Calculated properties

Calculations on Tl2Hg3S4 (C2/c) (geometry from r2SCAN plus rVV10 nonlocal correlation) with DD-RSH-CAM with spin-orbit coupling yield a computed VBM–CBM gap of 2.4 eV. Experimentally, Tl2Hg3S4 (C2/c) has an optical gap of 2.05 eV (at an unstated temperature).
Calculations on Rb2ZrF6 (P-3m1) with PET-MAD, harmonic, on a structure that the potential relaxed and DFT didn't (remark: without LO-TO splitting) yield a maximum zone-center phonon frequency (no LO-TO splitting) of 565 cm^-1.
With HSE06, corrected for spin-orbit coupling, we obtain for NaSb (P21/c) a computed VBM–CBM gap of 0.9 eV. In the lab, it shows a band gap of 0.8 eV (monoclinic, approximate).
With revPBE, we obtain for Ce6Si4S17 (P-1) a cell volume per atom of 25 A^3/atom. Experimentally, it has a volume of 23.41 Å³/atom (diffraction).
Calculations on Ce3Pd3Bi4 (I-43d) with PBE+D3 yield a net spin moment of 0.0 Bohr magnetons per atom.
Calculations on strontianite (SrCO3) (Pnma) with DFT-r2SCAN yield a cohesive energy of 6.03 eV/atom.
Calculations on gamma-CsPbI3 (Pnma) with DFT-PBE yield an E_f of -1.0 eV/atom. When it is measured, the formation enthalpy is -538.9 kJ/mol (solution calorimetry in DMSO).
Calculations on GdPd3 (Pm-3m) with B3LYP yield an E_f of -1.0 eV/atom. In experiments on it, the formation enthalpy is -319 kJ/mol (powder, direct synthesis calorimetry).
Calculations on AlAs with revPBE yield a static εr of 12. As measured, it has a static permittivity of 10.1 (zincblende, 298 K).
Calculations on B1 NaBr with r2SCANh (remark: of the electrons alone, at long wavelengths) yield a refractive index of 1.64 and an optical birefringence of 0.000. In the lab, it shows a refractive index of 1.64 (single crystal, at 589.3 nm).
With DFT-r2SCAN, we obtain for Pt5Se4 (P21/c) a cohesive energy of 4.65 eV/atom.
Calculations on body-centered cubic K with RPBE yield a speed of sound for longitudinal waves of 2.40 km/s, a transverse sound velocity of 1.18 km/s and a Debye temperature of 84.7 K. Experiment gives it a longitudinal speed of sound of 2.47 km/s (293 K), a transverse speed of sound of 1.22 km/s (293 K) and a Debye temperature of 100 K.